Simulation summary

cubic Co4P6N12S in I-43m, #217; r²SCAN; calculated energy band gap: 1.8 eV
4H-PbI2; HSE; calculated minimum vertical gap between the valence and conduction bands: 2.94 eV [measured: PbI2 (P63mc): band gap = 2.54 eV (nanostructure, 6 nm, 4 K, band-edge exciton photoluminescence peak wavelength)]
orthorhombic SnLuKO4 in Pnma, #62; r2SCAN+rVV10; calculated energy band gap: 2.6 eV
Al2O3: the α-Al2O3(0001) surface with 1 F, 1 O and 1 H added, structure 84c688; our DFT code (PBEsol); energy relative to the starting structure: -1.28 eV
PbBi2O6 in P-31m; r²SCAN; ε_elec from r2SCAN: 5.83
monoclinic GaNaF4 in C2/m, #12; r²SCAN; net spin moment: 0.0 μ_B/atom
ZnTe (P doping 10^18.9/cm³, S doping 10^17.5/cm³, growth temp. 900°C, anion share 0.5); HSE (33% exact exchange) defect energies in mass action (remark: in holes, at the solubility limit); log10 of the maximum achievable doping in cm⁻³: 19.07
zhangpeishanite (BaClF); r²SCAN; formation energy per atom: -3.6 eV/atom
hexagonal PbZr2C in P6_3/mmc, #194; r²SCAN; volume: 19 Å³ per atom
rhombohedral RhGdSr3O6 in R-3c, #167; r²SCAN; formation energy per atom: -2.8 eV/atom
MoS2 incorporating 25% WS2 and 10^20.6 tantalum atoms per cm³, grown at 1100 °C with anion share 0.6 under a hydrogen pressure of 10^−4 bar and subsequently heat-treated at 675 °C; our DFT code (r2SCAN) (remark: hydrogen from H2 or its compound with the anion, whichever gives it the lower chemical potential; in holes, at the solubility limit); log10 of the maximum achievable doping in cm⁻³: 20.86
1T-PtS2 in P-3m1, #164; r2SCAN+D4; mass per unit volume: 7.58 g cm⁻³; signed distance to the hull of all other phases (positive above): -87 meV per atom [measured: density = 7.66 g/cm³ (hexagonal, powder)]
orthorhombic AuBaSi in Immm, #71, (013) surface; r²SCAN; work function: 2.7 eV
LaRh3Al2 in P6/mmm; r²SCAN; volume: 17 Å³ per atom
cubic PtCs2F6 in Fm-3m, #225; r²SCAN; ε_elec from r2SCAN: 2.24
monoclinic Ba2Ca2Hf2O9 in P2_1, #4; r²SCAN; formation energy per atom: -3.2 eV/atom
cubic Mg3NF3 in Pm-3m, #221; r2SCAN+rVV10; calculated energy band gap: 4.5 eV
hexagonal PbPtGd in P-62m, #189; r²SCAN; mass per unit volume: 13.43 g cm⁻³; signed distance to the hull of all other phases (positive above): -24 meV per atom; E_coh per atom: 5.11 eV/atom; D(EF): 0.36 per eV per atom
trigonal PtSrBaK in P3m1, #156; r2SCAN+rVV10; mass per unit volume: 3.93 g cm⁻³; signed distance to the hull of all other phases (positive above): 26 meV per atom; E_coh per atom: 3.27 eV/atom; D(EF): 0.49 per eV per atom
orthorhombic RuNiSc in Imma, #74; r²SCAN; net spin moment: 0.0 μ_B/atom
AcZnSi in I41md; r²SCAN; maximum magnetic moment on an individual atom: 0.08 Bohr magnetons; magnetisation μ0M: 0.06 T; magnitude of the spin polarisation of the Fermi-level density of states: 37 %
TiRuP in P-62m; r²SCAN; mass per unit volume: 7.29 g cm⁻³; signed distance to the hull of all other phases (positive above): 12 meV per atom; E_coh per atom: 5.89 eV/atom; D(EF): 0.90 per eV per atom
cubic KBF4 in F-43m, #216; r²SCAN; volume: 15 Å³ per atom [measured: KBF4 (Pnma): volume = 13.97 Å³/atom (diffraction)]
alpha-Ta2C in P-3m1, (01-12) surface; r2SCAN+rVV10; work function: 3.8 eV
indium ejected from its lattice site in InAs under an applied strain of +2.5%; PBEsol with the dimer method; activation energy Ea for return to the lattice site: 0.377 eV
tetragonal BiZnBaSb in I4/mmm, #139, (114) surface; r2SCAN+rVV10; surface formation energy: 0.7 J/m2
CdTe (P doping 10^17.5/cm³, Cl doping 10^17/cm³, growth temp. 450°C, anion share 0.3); VASP (PBEsol with hybrid band edges); base-10 logarithm of the hole concentration per cm³: 16.92; acceptor binding energy: 0.0498 eV; log10 of the compensating charge density in e/cm³: 17.33; μ − μ_sat: 0.245 eV
hexagonal CuZr5Sb3 in P6_3/mcm, #193; r²SCAN; net spin moment: 0.0 μ_B/atom
SiC: 4H-SiC with 3 Cl and 1 Si added, in charge state +2, structure 03901a; our DFT code (PBEsol); energy relative to the starting structure: -4.47 eV
cubic Mo3P7 in Im-3m, #229; r²SCAN; net spin moment: 0.0 μ_B/atom
tetragonal WGe2 in I4/mmm, #139; r²SCAN; mass per unit volume: 12.10 g cm⁻³; signed distance to the hull of all other phases (positive above): 127 meV per atom; E_coh per atom: 5.12 eV/atom; D(EF): 0.19 per eV per atom [measured: density = 12.1 g/cm³ (MoSi2 type, X-ray density, Ge-rich limit of homogeneity range, X-ray powder diffraction)]
tetragonal Au2CdI4 in I4_1/a, #88; r2SCAN+rVV10; volume: 37 Å³ per atom